Calculated properties

crystal  symmetry  method  bulk modulus K [GPa]  lab value
KNaGdTaO₅  P4/nmm  DFT (r2SCAN)  87  -
Pt2HfGa  P63/mmc  DFT (r2SCAN)  201  -
Ba₂Cu₆As₅  I4/mmm  DFT (r2SCAN)  69  -
IrV₂S₆  P1̄  r2SCAN+rVV10  44  -
Fe₅Rh₂Pt  I4/mmm  DFT (r2SCAN)  202  -
Ba₃Ni₂Sb₄  C2/m  r2SCAN+rVV10  35  -
Sr₃Au₄P₂  C2/m  DFT (r2SCAN)  68  -
SrNiIrAs₂  I4̄m2  DFT (r2SCAN)  84  -
V2AlC MAX phase  P63/mmc  DFT (r2SCAN)  186  bulk modulus 201 GPa (powder, synchrotron X-ray diffraction in diamond-anvil cell)
BaTiOF₄  Pbcm  DFT (r2SCAN)  61  -
BaSrRh2Ge2  P4mm  r2SCAN+rVV10  33  -
BaMgCrF₇  P2₁/c  r2SCAN+U  64  -
Cs2PaSeI5  I4mm  r2SCAN+rVV10  14  -
AuZnIn  F4̄3m  DFT (r2SCAN)  86  -
La₄RuPt  C2/c  DFT (r2SCAN)  28  -
Na2Be2Si3O9  Pnma  DFT (r2SCAN)  74  -
MnP-type FeP  Pnma  DFT (r2SCAN)  170  bulk modulus 205 GPa (MnP-type orthorhombic, high-pressure diffraction)
BaNi₃(P₂O₇)₂  P2₁/c  r2SCAN+U  98  -
Ba₂Sr₃Si₇  P6̄2m  DFT (r2SCAN)  50  -
ordered Mg₀.₂Hg₀.₈S  P3m1  r2SCAN+rVV10  61  -
Ba2IrGe  R3m  r2SCAN+rVV10  22  -
La₃Au₂Ga₄  C2/m  DFT (r2SCAN)  74  -
YCu₁₁Ga  C2/m  DFT (r2SCAN)  136  -
MgNiIrGa  F4̄3m  DFT (r2SCAN)  168  -
NdPd₂As₂  I4/mmm  DFT (r2SCAN)  116  -
Gd3NCl6  P-1  DFT (r2SCAN)  35  -
La2MgPd3Sn4  P-4m2  DFT (r2SCAN)  87  -
Ca₂Au₄Ga₃Sn  P4̄m2  DFT (r2SCAN)  79  -
La3Zn3Ge2SbO14  P321  DFT (r2SCAN)  118  -
tau-Ni₂₁B₆Sb₂  -  DFT (r2SCAN)  233  -
Ni3Pt  P63/mmc  DFT (r2SCAN)  206  -
YZrS  P4/nmm  DFT (r2SCAN)  88  -